Simulation summary

compound	symmetry	case	functional	remark	result	observed
ordered Mg0.25Cd0.25Zn0.5S	P3m1, No. 156	-1.5% uniaxial strain along [0001]	PBEsol	without LO-TO splitting	ω_max(Γ) 381 cm-1	-
Sb3GaAs4	R3m, No. 160	-	PBE	doubtful	lattice constant c 62.42 angstrom	-
ordered Zr0.75Ti0.25Se2	P-43m, No. 215	-	HSEsol	-	theoretical smallest valence-to-conduction band gap at the same k-point 1.067 eV	-
PbCdSe2	R-3m, No. 166	at 1 GPa	PBEsol	-	theoretical band gap Eg 0.25 eV	-
Nb6AlSiC4	P-6m2, No. 187	+4.5% shear strain between [11-20] and [1-100]	PET-MAD-S 1.6 (machine-learned potential)	-	E_strain 8.379 meV atom⁻¹; stress in shear 4.606 GPa	-
V6SnSb	Pm-3	-	PET-OMat-S (machine-learned potential)	-	bulk elastic modulus 153 GPa	-
Fe3Ge2	P-6m2, No. 187	-	PET-OMat-S (machine-learned potential)	-	ΔEf -0.07 eV/atom	-
NiSn	Pm-3m, No. 221	-	PBEsol	-	atomic volume 15.7 Å3/atom	NiSn (P63/mmc): volume = 18.18 Å³/atom (diffraction)